Simulation summary

| Compound | Symmetry | Functional | V/N [Å³/atom] | experiment |
|---|---|---|---|---|
| PbBa2 | P42/mnm | rev-vdW-DF2 | 57.8 | - |
| Mo2CuK3O8 | C2 | r²SCAN | 16.9 | - |
| Y2Sb2TeI | P4/nmm | GGA-PBE | 31.2 | - |
| niobium arsenide | I41md | r²SCAN | 17.6 | volume = 17.39 Å³/atom (diffraction) |
| silver zinc phosphate | P21/c | r²SCAN | 14.0 | volume = 14.08 Å³/atom (296 K, diffraction) |
| SnMgSrS4 | I-4 | r²SCAN | 26.0 | - |
| Na2TiSe2S | C2/c | r2SCAN+rVV10 | 23.8 | - |
| Ba3SiO | P63/mmc | HSE06 | 30.3 | - |
| Ga2ReLi | I4/mmm | r²SCAN | 13.5 | - |
| BaNb3O7 | I-4m2 | r²SCAN | 12.5 | - |
| In2PdNa | P4/mmm | r²SCAN | 22.0 | - |
| Lu2SiO4(CN2) | Pnma | r²SCAN | 13.9 | - |
| MoLa2O6 | I-42m | r²SCAN | 16.6 | volume = 14.85 Å³/atom (diffraction) |
| HfPbO4 | Pca21 | r²SCAN | 12.9 | - |
| InCuPd4Ge | P4/mmm | r²SCAN | 15.7 | - |
| PdCa3Sr | Aem2 | r²SCAN | 36.5 | - |
| LaO3H3 | C2/m | HSE06 | 10.3 | - |
| Be2Pd3Y | P6/mmm | r²SCAN | 14.9 | - |
| V2AlNaO7 | P21/c | r²SCAN | 13.7 | - |
| cubic sodium thiophosphate | - | optB86b-vdW | 20.9 | Na3PS4 (P-421c): volume = 21.44 Å³/atom (300 K, diffraction) |
| ScTlTe3 | P21/c | r²SCAN | 35.1 | - |
| Li6SiAs | P4/mmm | r2SCAN+rVV10 | 14.4 | - |
| Ba4N2HCl | P-3m1 | r2SCAN+rVV10 | 24.5 | - |
| Al5Cu8Re2 | P-3m1 | r2SCAN+rVV10 | 12.8 | - |
| In2Na2KAs3 | P-4m2 | r²SCAN | 27.1 | - |
| AgMoO6As | P212121 | r2SCANh | 13.8 | - |
| Ni11P4 | P1 | r²SCAN | 11.1 | - |
| In3Li | P63/mmc | GGA-PBE | 24.2 | - |
| cubic magnesium hexafluorozirconate | - | r²SCAN | 15.9 | - |
| zirconium thallium carbide MAX phase | - | r²SCAN | 18.6 | - |
| Y2Lu2Ge3 | I213 | r²SCAN | 23.7 | - |
| RhThP | I41md | r²SCAN | 19.9 | - |